Simulation summary

Calculations on Lu2MgO4 (I4/mmm, tetragonal) (1.5 GPa) with MACE-MPA-0+D3(BJ) (machine-learned potential) yield a cell volume per atom of 11.1 Å³ per atom. Calculations on Co2Si (P63/mmc) (at 16 GPa) with PET-OMat-S (machine-learned potential) yield a cell volume per atom of 10.0 Å³ per atom. In experiments on Co2Si (Pnma) at ambient pressure, the volume is 10.89 Å³/atom (diffraction). Calculations on LaO3Ti (R-3c, rhombohedral) with GGA-PBEsol yield a cell volume per atom of 12.0 Å³ per atom. As measured, LaO3Ti (Pm-3m) has a volume of 12.05 Å³/atom (diffraction). With GGA-PBEsol, we obtain for B4Fe4SiZn (Cmmm, orthorhombic) (ferromagnetic) a cell volume per atom of 8.7 Å³ per atom. With SevenNet-0+D3(BJ) (machine-learned potential), we obtain for alpha-cristobalite GeO2 a cell volume per atom of 14.5 Å³ per atom. When GeO2 (P42/mnm) is measured, the volume is 9.22 Å³/atom (diffraction). With PET-OMat-S (machine-learned potential), we obtain for MnNi (Amm2, orthorhombic) (ε_[010] = +3%, uniaxial) a cell volume per atom of 11.0 Å³ per atom. Experiment gives unstrained MnNi (P4/mmm) a volume of 11.89 Å³/atom (diffraction). Calculations on BaO7V3 (Pmmn, orthorhombic) with PBE+U yield a cell volume per atom of 15.7 Å³ per atom. Calculations on tetragonal O3PbTi (P4mm, tetragonal) (ε_biax = -1.6% in the (110) plane) with PET-MAD-S 1.6 (machine-learned potential) yield a cell volume per atom of 12.8 Å³ per atom. Experimentally, unstrained O3PbTi (P4mm) has a volume of 12.68 Å³/atom (298 K, diffraction).